[vdW-DF2] C26H16O2 (P2_1/c), at 1 GPa: calculated smallest direct gap = 1.860 eV
[GFN1-xTB (tight binding)] corundum-type Ti2O3, +3% uniaxial strain along [1-100], other dimensions held: density of states within about 0.2 eV of the Fermi level = 1.990 states/eV per atom, energy relative to the unstrained cell = 6.665 meV/atom, uniaxial stress, positive in tension = 6.758 GPa
[SevenNet-l3i5+D3(BJ) (machine-learned potential)] C7H11NO5 (P-1), -2% uniaxial strain along [010]: volume = 8 Å³/atom [expt.: unstrained C7H11NO5 (P-1): volume = 9.05 Å³/atom (295 K, diffraction)]
[PBEsol] CoFe2 (P-3m1), -1.2% biaxial strain in the (0001) plane: lattice constant a = 3.907 Å, lattice constant c = 2.455 Å, density = 8.731 g/cm³, mean distance to the nearest neighbour = 2.397 Å, shortest distance from Co to its first shell of neighbours = 2.397 Å, longest distance from Co to its first shell of neighbours = 2.455 Å
[r²SCAN] Bi2FeF8 (C2/m), +0.5% biaxial strain in the (001) plane: volume = 15 Å³/atom
[WC] CuPtCo4 (P-6): magnetic moment = 1.2 μB/atom
[r²SCAN+D3(BJ)] ZnSn2Mg3O6 (P4mm): electron effective mass = 0.34 m_e
[PBEsol] FeKSe2 (C2/c), -1.5% biaxial strain in the (001) plane (remark: doubtful: the gap is so narrow that the bands may be inverted): hole mass (harmonic mean over directions) = 0.925 m_e
[PBEsol] Sc2SbS (R-3m): lowest optical phonon at the zone centre (negative if imaginary) = 165.8 cm⁻¹
[PBEsol] Ag5Ni3 (Cmmm), spins alternating (100) planes (remark: doubtful): magnetic moment = 0.0 μB/atom
[MS-PBEl] C2H8N2 (P21/c): electron effective mass = 0.66 m_e
[r²SCAN+SOC] SnCdPb2Se4 (R-3m): volume = 27 Å³/atom
[PBEsol] CdSiN2 (I-42d): electron effective mass = 0.30 m_e
[r²SCAN] Ga3InAsP3 (Amm2): bulk modulus = 77 GPa
[PBEsol] CoFeSi (Pnma), at 2.5 GPa: density of states within about 0.4 eV of the Fermi level = 1.166 states/eV per atom, spin polarisation near the Fermi level = -14.90 %, largest spin moment on one atom = 0.518 μB
[PET-OMAD-S (machine-learned potential)] ZnAg3 (Fm-3m): formation energy = 0.0 eV/atom
[MACE-MPA-0 (machine-learned potential)] Ag2InYBa2S2Se4 (C2/m), +1.5% uniaxial strain along [100]: energy relative to the unstrained cell = 0.897 meV/atom, uniaxial stress, positive in tension = 0.731 GPa
[rMS-RPBEl] TaNb2Ni2Al7 (Cm), at 4 GPa: calculated band gap = 0.0 eV
[PBEsol+D3(BJ)] Hg4S2SeTe (P-4m2) (remark: doubtful: it includes the strain energy of another functional's geometry): formation energy = -0.1 eV/atom
[BEEF-vdW] CuNi2RuFe2 (C2), spins parallel: magnetic moment = 0.8 μB/atom
[r²SCAN] GaIr2B2 (I4/mmm): volume = 11 Å³/atom
[HSE06+D3] ScSF (Pmmn): calculated smallest direct gap = 3.402 eV
[PBEsol] Al2PdCo2IrMn2 (Pmmm): calculated band gap = 0.0 eV
[HSE06+D3] B2S2O9 (C2): lattice constant a = 7.770 Å, lattice constant b = 4.190 Å, lattice constant c = 8.670 Å, density = 2.711 g/cm³, mean distance to the nearest neighbour = 1.434 Å, β of the conventional cell = 94.45 ° [expt.: a = 7.76, b = 4.166, c = 8.613 Å (quoted from Logemann and Wickleder, on the paper's own axes)]